DFT results

SnMnCrO6 in P312, #149
functional: MACE-MPA-0 (machine-learned potential)
Voigt–Reuss–Hill shear modulus: 88.56 GPa
Young's modulus E in the Hill approximation: 226.9 GPa
elastic stiffness c11: 302.8 GPa
elastic stiffness c12: 116.7 GPa
elastic stiffness c13: 120.1 GPa
elastic stiffness c33: 241.9 GPa

Co3In2B2 in Cmmm, #65
functional: HSE06
remark: doubtful
E_f: 0.02 eV per atom

Mn3Ag11 in C2/m, #12
functional: SevenNet-l3i5 (machine-learned potential)
Voigt–Reuss–Hill shear modulus: 22.77 GPa
Young's modulus E in the Hill approximation: 63.55 GPa
isotropic Poisson ratio (VRH): 0.396
vL (polycrystal): 3.791 km s⁻¹
transverse sound velocity vt of the polycrystalline aggregate: 1.575 km s⁻¹
Debye temperature derived from elastic moduli: 204.5 K

HfMo2C2 in R-3m
functional: MACE-MPA-0 (machine-learned potential)
elastic stiffness c44: 68.07 GPa
isotropic Poisson ratio (VRH): 0.321
vL (polycrystal): 6.157 km s⁻¹
transverse sound velocity vt of the polycrystalline aggregate: 3.162 km s⁻¹
Debye temperature derived from elastic moduli: 455.6 K

Sr2PtCoSi2 in P-4m2, #115
functional: WC
density of states N(E) averaged over approximately EF ± 0.2 eV: 0.530 states/eV per atom

ordered Cd0.5Hg0.5VO3 in P1, #1, P1 ordering, 50% unlike pairs
functional: r2SCAN
remark: doubtful: it includes the strain energy of another functional's geometry
energy difference ΔE with respect to the P1 arrangement having 100% dissimilar-atom pairs: 25.13 meV per atom

Pb5Mg2Se2Te5 in R3m, #160
functional: GFN1-xTB (tight binding)
atomic volume: 26.4 Å3/atom

Ca3SiO in Imma, #74
functional: MACE-MPA-0 (machine-learned potential)
atomic volume: 21.5 Å3/atom
measured: Ca3SiO (Pnma): volume = 20.98 Å³/atom (diffraction)

NaLaHf2O6 in R3, #146
functional: PBEsol
static k value: 38.5

Hf2Pt3Mn3 in Pmmm, #47
functional: PBEsol
E_f: -0.57 eV per atom

Mg3Cd2ZnTe6 in P3m1, #156
functional: HSE06
theoretical lowest direct bandgap: 1.928 eV
reciprocal of the direction-averaged inverse hole effective mass: 0.399 mₑ

GaAlNBi in Pmn21, #31
functional: rev-vdW-DF2
atomic volume: 19.9 Å3/atom

HfGeSi4N8 in Pm, #6
functional: PBEsol
theoretical band gap: 2.83 eV

Ni3Ag6InSb in Cm, #8, uniaxial strain ∥ [010]: -1%
functional: SOGGA
density of states N(E) averaged over approximately EF ± 0.4 eV: 0.537 states/eV per atom

CrPd2 in P21/m, #11, +2.4% biaxial (001) strain at constant perpendicular cell length
functional: PBEsol
remark: doubtful
energy relative to the unstrained structure: 17.84 meV per atom

MoNi3Co2 in P-6m2, #187
functional: mBEEF
E_f: 0.13 eV per atom

LiZrPdIn in P4/nmm, #129
functional: r2SCAN
mass per unit volume: 7.151 g cm⁻³
mean nearest-neighbor separation: 2.764 Å
unit-cell edge length a: 4.861 Å
c-axis lattice parameter: 6.278 Å
average distance from the Pd site to its 14 nearest neighbors: 3.099 Å

Mg2PbCl6 in P-31m, #162
functional: LDA
remark: doubtful
reciprocal of the direction-averaged inverse hole effective mass: 1.352 mₑ

zircon-type bismuth orthovanadate, biaxially strained by -0.8% in the (100) plane
functional: HSE06
theoretical lowest direct bandgap: 3.817 eV
energy relative to the unstrained structure: 1.921 meV per atom
mean in-plane stress σ∥ (positive = tensile): -2.462 GPa

TaWS5 in C2/c, #15, external pressure of 4.5 GPa
functional: PBEsol
theoretical band gap: 0.00 eV

Ca2LiGe3Al4 in P-4m2, #115
functional: r2SCAN
mass per unit volume: 3.438 g cm⁻³
mean nearest-neighbor separation: 2.724 Å
unit-cell edge length a: 4.157 Å
c-axis lattice parameter: 11.54 Å
mean distance between the Ge site and its first-shell neighbors: 2.615 Å

MoIrCuAl5 in P3m1, #156
functional: HSE06
remark: doubtful: it includes the strain energy of another functional's geometry
E_f: -0.40 eV per atom

YIn5AlN7 in R3m, -1% biaxial strain in the (0001) plane
functional: PET-OMAD-S (machine-learned potential)
atomic volume: 12.0 Å3/atom

ordered Ba0.5Ca0.5O in P4/mmm, #123
functional: LDA
elastic stiffness c33: 187.7 GPa
elastic stiffness c44: 46.73 GPa
isotropic Poisson ratio (VRH): 0.279
vL (polycrystal): 5.733 km s⁻¹
transverse sound velocity vt of the polycrystalline aggregate: 3.173 km s⁻¹
Debye temperature derived from elastic moduli: 408.7 K